Computed values

| Crystal | Space group | System | Functional | Remark | Result | lab value |
|---|---|---|---|---|---|---|
| trigonal Cu<sub>2</sub>PbSrO<sub>2</sub>Te<sub>2</sub> | P3m1, No. 156 | - | r2SCAN | - | DOS near E<sub>F</sub> (about ±0.2 eV) 0.549 states/eV per atom | - |
| monoclinic Sc<sub>2</sub>Se<sub>3</sub> | C2/c, No. 15 | - | LDA | - | theoretical band-gap energy 0.21 eV | Sc2Se3 (Fddd): band gap = 2.13 eV |
| Ca4NPTe | Cmcm | - | PBEsol | - | hole effective mass (harmonic mean over directions) 0.301 m_0; VRH shear modulus G 36.16 GPa; E<sub>VRH</sub> 89.31 GPa; Poisson's ratio (Voigt–Reuss–Hill average) 0.235; speed of sound (longitudinal, polycrystalline) 5.568 km/s | - |
| orthorhombic ZrSrO<sub>3</sub> | Pnma, No. 62 | -1% (001) biaxial strain | r2SCAN | - | energy relative to the unstrained structure 2.509 meV per atom; mean in-plane stress (negative in compression) -2.925 GPa | - |
| monoclinic NbTaBaO<sub>6</sub> | Cm, No. 8 | -0.75% uniaxial strain parallel to [001] | r2SCAN | - | unit-cell edge length a 9.927 angstrom; lattice constant b 3.908 angstrom; lattice parameter c 7.802 angstrom; density 5.999 g cm⁻³; mean nearest-neighbour distance 1.958 angstrom; minimum distance from Ba to its nearest neighbors 2.622 angstrom | - |
| trigonal B<sub>3</sub>PAsSb | P3m1, No. 156 | +1.6% uniaxial strain parallel to [0001] | sX-LDA | - | theoretical band-gap energy 0.67 eV | - |
| La2MgO2 | I4/mmm | - | r2SCAN | - | DOS near E<sub>F</sub> (about ±0.2 eV) 0.852 states/eV per atom; orientationally averaged unscreened plasma frequency 3.183 eV; Drude ħω_p (ab-plane component) 3.509 eV; free-carrier plasma energy in the c direction 2.399 eV; directionally averaged resistivity–mean free path product 18.29 10⁻¹⁶ Ω m²; in-plane ρλ product 15.52 10⁻¹⁶ Ω m² | - |
| bilayer nickelate Ni<sub>2</sub>La<sub>3</sub>O<sub>6</sub> | - | - | r2SCAN | - | E<sub>form</sub> -2.76 eV per atom | - |
| monoclinic ordered AgFeSe<sub>0.5</sub>Te<sub>1.5</sub> | C2, No. 5 | - | PBEsol | not the ground state | E<sub>form</sub> 0.13 eV per atom | - |
| trigonal InMgRbBr<sub>6</sub> | P312, No. 149 | - | PBEsol | - | cell volume per atom 35.0 Å^3/atom | - |
| In2S3 | C2/m | - | PET-OMAD-S (machine-learned potential) | - | cell volume per atom 22.7 Å^3/atom | In2S3 (R-3c): volume = 21.83 Å³/atom (diffraction) |
| rhombohedral GaPTe<sub>2</sub> | R-3m, No. 166 | - | r2SCAN | - | optical reflectance for 589 nm light 80.54 %; refractive index at 589 nm 2.333; extinction coefficient at 589 nm 6.071; refractive index at 193 nm 1.566; extinction coefficient at 193 nm 1.764 | - |